First-principles data

Within r2SCAN+rVV10, Ca₃PbSe₄ (#47) is found to have a modulus of elasticity in shear of 34 GPa and a Young's modulus E of 84 GPa. RbPSe3 (P3121) was studied in r2SCAN+rVV10, where its magnetic moment per atom equals 0.00 μB/atom. Hf3Zr2N4 (C2/m) was studied in r²SCAN, where its volume per atom equals 13.1 Å3/atom. The (11-1) surface of natroxalate (Na₂C₂O₄) was studied in r2SCAN+rVV10, where its ionization energy equals 6.15 eV. Within r²SCAN, Ti₂Zn₃Al₃ (#99) is found to have an incompressibility of 115 GPa. Within GGA-PBEsol, Li2GeO3 (Cmc21) (temperature: 300) is found to have a c-axis lattice thermal conductivity at room temperature (BTE, PBEsol) of 15.37 W/mK. Within HSE, LiPrO₂ (#14) is found to have a mass density of 5.91 g/cc and an energy relative to the most stable decomposition products of 10 meV atom⁻¹. Mg3Ga (Pm-3m) was studied in r²SCAN, where its incompressibility equals 47 GPa. Within Meep, on r2SCAN+rVV10 with the gap of HSE06, IrSbSe4 (C2/m) is found to have a polarization extinction ratio (PER) of the wire grid at 193 nm of 21.7 dB and a transmission of the wire grid at 193 nm of 31 %. Within r2SCAN, harmonic, SrIr₄Ge₂ (#136) is found to have a square root of the one-axis MSD of germanium atoms at 298 K calculated with the r²SCAN functional of 0.0656 Å. Within r²SCAN, Mg3Pd (P63/mmc) is found to have an incompressibility of 64 GPa. Within r²SCAN, the (100) surface of ScTc (#51) (remark: perhaps lowered by a distortion) is found to have a γ_surf of 1.04 J m⁻². Er₄O₄S₃ (#38) was studied in r²SCAN, where its formation enthalpy equals -3.23 eV/atom. calcite-type VBO₃ (#167) was studied in r2SCAN+U, where its volume per atom equals 9.0 Å3/atom. Experiment gives it a volume of 8.64 Å³/atom (diffraction). Within r²SCAN, NiSi₃P₄ (#121) is found to have a lattice thermal conductivity κ_a at room temperature from r2SCAN BTE calculations of 48.62 W/mK, a r2SCAN lattice thermal conductivity κ_L in the b direction at room temperature from the phonon Boltzmann equation of 48.62 W/mK, a c-axis lattice thermal conductivity at room temperature from the Boltzmann transport equation with r2SCAN of 41.94 W/mK, a Λ at κ_cum/κ_L = 0.5 (r2SCAN phonon BTE, 300 K) of 228.2 nm, an isotopically pure average lattice thermal conductivity at room temperature (r2SCAN, BTE) of 48.30 W/mK and a Γ_4ph/Γ_total of heat-carrying phonons at room temperature (r2SCAN, BTE) of 4.5 %. When it is measured, the thermal conductivity is 10 W/(m K) (polycrystal, 300 K, PPMS thermal transport option). Within r²SCAN, the (101) surface of CrB-type YGe (Cmcm) is found to have a γ_surf of 1.03 J m⁻².